| formula | symmetry | case | functional | remark | calculated min. direct gap [eV] | lab value |
|---|---|---|---|---|---|---|
| Ga2In6Te3Se5 | Pm | under biaxial strain of +1% in the (001) plane | HSE06@PBE | - | 0.391 | - |
| Si | I-43m | +2.4% uniaxial strain along [001] | GFN1-xTB (tight binding) | - | 0.865 | unstrained Si (Fd-3m): smallest direct gap 3.5 eV (298 K, at zone centre) |
| Ca5As3H | P63/mcm | under biaxial strain of +2% in the (0001) plane | DFT (PBEsol) | - | 0.329 | - |
| NaLiTa2O4 | P-3m1 | - | hybrid DFT (HSE06) | - | 2.610 | - |
| 1T-SnSSe | - | under an applied pressure of 1 GPa | GW (G0W0@PBE) | - | 1.822 | - |
| Zn4SSeTe2 | P3m1 | - | HSE06@PBE | - | 1.293 | - |
| PbLa2S4 | I-42d | under biaxial strain of -2.4% in the (110) plane | PBE0@PBE | - | 4.003 | - |
| AuKCl2 | Amm2 | - | revPBE | - | 1.047 | - |
| SiO2 | Ima2 | under biaxial strain of +1% in the (001) plane | DFT (r2SCAN) | - | 6.588 | unstrained SiO2 (P42/mnm): optical gap 8.75 eV (single crystal, 290 K, optical absorption threshold) |
| SnGeSb4Se8 | Cm | - | HSE06@PBE | - | 0.507 | - |
| NbLi8K2SbO10 | P1 | - | hybrid DFT (HSE06) | - | 5.383 | - |
| BaBrI | F-43m | at 4 GPa | DFT (PBE) | - | 4.053 | BaBrI (Pnma) at ambient pressure: band gap 5.58 eV (measured exciton peak) |
| SnTe | - | two-dimensional crystal, uniaxial strain εyy = -0.75%, y in-plane and ⊥ shortest lattice vector | DFT (PBEsol) | doubtful: the k-points may have missed a band edge, or a crossing of bands | 0.643 | - |
| Na3OCl | Pm-3m | - | PBEsol+D3(BJ) | - | 2.222 | - |
| GeSSe | - | two-dimensional crystal, +1% in-plane biaxial strain | HSE06+D3(BJ) | - | 1.447 | - |
| BaPbSn2O6 | Amm2 | -4.5% biaxial strain in the (100) plane | PBEsol+D3(BJ) | - | 2.306 | - |